formula  space group  method  remark  E$_{form}$ [eV/atom]  expt.
Sc$_5$InN$_6$  P-3m1, trigonal  r2SCAN meta-GGA  -  -1.80  -
K$_2$ZnZrS$_4$  F-43m, cubic  SevenNet-0 (machine-learned potential)  -  -0.93  -
4H-BaRuO$_3$  P6$_3$/mmc, hexagonal  SevenNet-l3i5 (machine-learned potential)  -  -1.77  -
Ba2ZrTiO6  P4/mmm  r2SCAN meta-GGA  doubtful: it includes the strain energy of another functional's geometry  -3.51  -
CuInS$_2$  P3m1, trigonal  GGA-PBEsol  doubtful: it includes the strain energy of another functional's geometry  -0.43  CuInS2 (I-42d): formation enthalpy = -222 kJ/mol, or -0.574 eV per atom (give or take 0.034, from 902 to 1,110 K, by Knudsen-cell mass spectrometry)
Y$_4$P$_2$O$_3$  P-6m2, hexagonal  MACE-MPA-0 (machine-learned potential)  -  -2.44  -
MnNiP$_2$S$_6$  C2, monoclinic  GGA-PBE  doubtful: it includes the strain energy of another functional's geometry  -0.31  -
rutile HfO2  P42/mnm  DFT-LDA  -  -3.97  HfO2 (monoclinic, P21/c): formation enthalpy = -1144.7 kJ/mol, or -3.9547 eV/atom (298 K)
Ba$_2$FeTaO$_6$  P4/mmm, tetragonal  LAK  not the ground state; doubtful: it includes the strain energy of another functional's geometry  -2.98  -
PtPdGeSi  Pm  PET-OMat-S (machine-learned potential)  -  -0.53  -
Sr$_2$Ge$_2$As$_3$Cl$_3$  Cm, monoclinic  optB88-vdW  doubtful: it includes the strain energy of another functional's geometry  -1.11  -
SiGe$_5$  P3m1, trigonal  MACE-MPA-0 (machine-learned potential)  -  0.01  -
β-CuSe  -  DFT-LDA  doubtful: it includes the strain energy of another functional's geometry  -0.10  formation enthalpy = -36.8 kJ/mol (β, 298 K)
ZrGe  Pnma, orthorhombic  GGA-PBEsol  -  -0.91  -
Ba2TiSnO6  P4/mmm  GGA-PBE  doubtful: it includes the strain energy of another functional's geometry  -2.59  -
TiGeSi  Fdd2, orthorhombic  GGA-PBEsol  -  -0.57  -
MgAl$_2$ZrO$_6$  P4/mmm, tetragonal  GGA-PBEsol  -  -2.80  -
Hg$_2$CrO$_4$  I4/mmm, tetragonal  GGA-PBE  -  -0.75  -
Li$_6$FeCl$_8$  Fm-3m, cubic  MACE-MPA-0 (machine-learned potential)  -  -1.69  -
Ga$_2$AsSb  P3m1, trigonal  r2SCAN meta-GGA  doubtful: it includes the strain energy of another functional's geometry  -0.30  -
CdZnSSe  P3m1  DFT-LDA  -  -0.69  -
Zr4GeAlC2  P-6m2  SevenNet-l3i5 (machine-learned potential)  -  -0.78  -
CaCu$_3$Pt$_4$O$_{12}$  Im-3, cubic  DFT-LDA  doubtful: it includes the strain energy of another functional's geometry  -1.04  -
TaWS$_2$Se$_2$  P-6m2, hexagonal  PET-OMat-S (machine-learned potential)  doubtful: it includes the strain energy of another functional's geometry  -0.74  -